Computed values

Q: What does G0W0 with spin-orbit coupling give for Cs$_2$PoI$_6$ (space group No. 225)?
A: The theoretical band-gap energy is 2.23 eV.

Q: What does HSE06 with spin-orbit coupling give for LiPaP$_2$ (space group No. 14)?
A: The theoretical band-gap energy is 0.51 eV.

Q: What does HSE06 give for MoPSe$_2$ (space group No. 164)?
A: The theoretical band-gap energy is 1.19 eV.

Q: What does HSE06 give for TiOF$_2$ (titanium oxyfluoride) (space group No. 6)?
A: The theoretical band-gap energy is 4.43 eV.
Measurements on TiOF2 (cubic, Pm-3m) find a band gap of 2.97 eV (powder, UV-Vis diffuse reflectance).

Task: estimate the r2SCAN result for Li2ZnAl (space group Fm-3m).
Answer: theoretical band-gap energy 0.00 eV

Q: What does G0W0 with spin-orbit coupling give for ordered In$_{0.5}$Ga$_{0.5}$S (space group No. 186)?
A: The theoretical band-gap energy is 2.41 eV.

Q: What does HSE06 give for YOI (yttrium oxyiodide) (space group No. 129)?
A: The theoretical band-gap energy is 4.45 eV.

Task: estimate the r2SCAN result for CaPtSi (space group No. 198).
Answer: theoretical band-gap energy 0.00 eV

Task: estimate the HSE06 result for Sn3AsBr3 (space group R3m, no. 160).
Answer: theoretical band-gap energy 1.03 eV

Task: estimate the HSE06 result for SnS (tin monosulfide) (space group No. 40).
Answer: theoretical band-gap energy 0.69 eV
Experiment gives SnS (orthorhombic, distorted NaCl) a band gap of 1.09 eV (300 K, direct).

Q: What does r2SCAN+rVV10 give for Ca$_2$PdBr$_6$ (space group No. 12)?
A: The theoretical band-gap energy is 0.83 eV.

Q: What does r2SCAN give for BaCu$_2$Ge$_2$ (space group No. 139)?
A: The theoretical band-gap energy is 0.00 eV.

Task: estimate the HSE06 result for NaSn$_2$SbS$_4$ (space group No. 8).
Answer: theoretical band-gap energy 0.50 eV

Q: What does r2SCAN give for RbHSeO$_3$ (space group No. 2)?
A: The theoretical band-gap energy is 4.79 eV.

Task: estimate the G0W0 with spin-orbit coupling result for Cs$_2$InBiH$_2$ (space group No. 44).
Answer: theoretical band-gap energy 1.91 eV

Task: estimate the HSE06 result for ordered GeBr$_{0.5}$Cl$_{1.5}$ (space group No. 7).
Answer: theoretical band-gap energy 3.70 eV

Task: estimate the r2SCAN+rVV10 result for GaSi$_3$P$_4$ (space group No. 212).
Answer: theoretical band-gap energy 1.05 eV

Task: estimate the r2SCAN result for MgNb2O3N2 (space group Cmcm).
Answer: theoretical band-gap energy 1.79 eV

Q: What does evGW0 give for CaCd2Sb2 (space group P-3m1)?
A: The theoretical band-gap energy is 0.74 eV.

Task: estimate the HSE06 result for Sr$_2$HgAs$_2$ (space group No. 36).
Answer: theoretical band-gap energy 0.70 eV

Q: What does HSE06 give for Cs$_3$TlF$_4$ (space group No. 221)?
A: The theoretical band-gap energy is 5.39 eV.

Q: What does r2SCAN+rVV10 give for CaI$_2$ (calcium iodide) (space group No. 164)?
A: The theoretical band-gap energy is 3.90 eV.
When CaI2 (P-3m1) is measured, the band gap is 6.0 eV.

Task: estimate the r2SCAN+rVV10 result for Na$_2$PbS$_2$ (space group No. 164).
Answer: theoretical band-gap energy 1.99 eV

Q: What does HSE06 give for Re$_3$SnAs$_6$ (space group No. 64)?
A: The theoretical band-gap energy is 1.27 eV.

Q: What does HSE06 give for LuAlO$_3$ (LuAP) (space group No. 194)?
A: The theoretical band-gap energy is 5.30 eV.

Q: What does HSE06 give for LiMnSb (space group P63mc)?
A: The theoretical band-gap energy is 1.25 eV.

Task: estimate the r2SCAN result for Ra2Pd2Ag (space group Immm).
Answer: theoretical band-gap energy 0.00 eV

Q: What does HSE06 give for I$_2$O$_5$ (iodine pentoxide) (space group No. 14)?
A: The theoretical band-gap energy is 4.04 eV.

Q: What does r2SCAN+rVV10 give for CaPb$_3$Br$_8$ (space group No. 166)?
A: The theoretical band-gap energy is 2.95 eV.

Q: What does HSE06 give for NbSBr (space group R3m)?
A: The theoretical band-gap energy is 1.02 eV.

Task: estimate the DD-r2SCANH with spin-orbit coupling result for SrPb(TeO$_3$)$_2$ (space group No. 1).
Answer: theoretical band-gap energy 4.83 eV

Task: estimate the DD-RSH-CAM with spin-orbit coupling result for InAlSe$_3$ (space group No. 36).
Answer: theoretical band-gap energy 2.36 eV